Compound, Space group, System, Functional, Remark, Calculated band gap [eV], observed
LiZrPtGa, F-43m, -, PBEsol, -, 1.41, -
TaY₃O₇, "Cmcm, #63", -, PBEsol, -, 3.53, -
Nb₂TaZrGe₂, "P4mm, #99", -, PBEsol+DMFT, -, 0.00, -
HgTeSeS, C2/m, -, rVV10, -, 0.23, -
beta-Sn, I41/amd, -0.5% uniaxial strain along [001], HSE06, -, 0.00, "unstrained Sn (I41/amd): band gap = 0 eV (a metal, no gap)"
Cs4GaBr5, I4, -, r²SCAN0, -, 5.53, -
PdCu, P-6m2, -, HSE03, -, 0.00, "PdCu (Pm-3m): band gap = 0 eV (metallic, no gap)"
InHgCsBr₆, "P312, #149", -, MS-B86bl, -, 2.44, -
ZnMgO₂, "Pmmn, #59", ε_biax = +1% in the (100) plane, HSE06, -, 4.12, "Mg0.5Zn0.5O (alloy): band gap = 4.5 eV (film, metastable solid solution)"
Sc₂LiNaTe₄, "I4̄, #82", -, M06-HF, -, 7.52, -
Al₂Ag₂STe₂Se, "C2, #5", -, mBJ, -, 2.07, -
ZnPtZr₆, "Pm3̄, #200", -, WC, -, 0.00, -
Li₃NaSe₂, "P4̄m2, #115", -, DD-r²SCANH, -, 4.85, -
RuLaBa₂O₆, "R3̄, #148", -, mTASK, not the ground state, 1.54, -
Ag4Pb2S2Te3Se, P1, -, LDA, -, 0.00, -
InScN₂, "R3̄m, #166", ε_biax = +0.75% in the (0001) plane, WC, -, 1.03, -
Hg₄ZnSe₄Te, "I4̄m2, #119", -, HISS, -, 0.35, -
In₂ZnZr, "P4/mmm, #123", at 1.5 gigapascals, HSE06, -, 0.00, -
AlGa₄InN₆, "P3m1, #156", -, HSE06, -, 2.24, -
K2Tl3InBr6, C2, -, HSE06, -, 3.26, -
scandium aluminate (ScAlO₃), "Pmn2₁, #31", -, HSE06, -, 5.08, -
Ni₂Nb₂Y, "I4/mmm, #139", -, HSE06, -, 0.00, -
Mg₂BaSb₂, "P3̄m1, #164", -, HSE06, -, 1.39, -
Zr₂HfSr₂O₈, "C2/m, #12", -, HSE06, -, 5.70, -
Al₂PAs, "P4̄m2, #115", "+2.4% strain along the [001] axis, no transverse cell relaxation", optPBE-vdW, -, 1.36, -
TiVC, P4/nmm, -, r2SCAN, -, 0.00, -
Ba2Zn2AsSbF2, P4mm, -1.5% uniaxial strain along [100], PBE0-1/3, -, 1.69, -
CaBa₂Na₃P₂As, "Amm2, #38", using the Na₃Ba₂CaP₂Sb cell parameters, HSE06, -, 1.77, -
AlAsGeSe, P3m1, -, HSE06+D3, -, 1.54, -
Ga₅AsSb₄, "Cm, #8", using the In₅AsSb₄ cell parameters, LDA, -, 0.00, "unstrained GaAs0.2Sb0.8 (alloy, F-43m): band gap = 0.68 eV (polycrystal, 300 K, optical)"
LiRbBr₂, "Immm, #71", -, r²SCAN+SOC, -, 4.82, -
Ca₂NaKI₂Br₄, "Amm2, #38", -, TPSSh, -, 4.46, -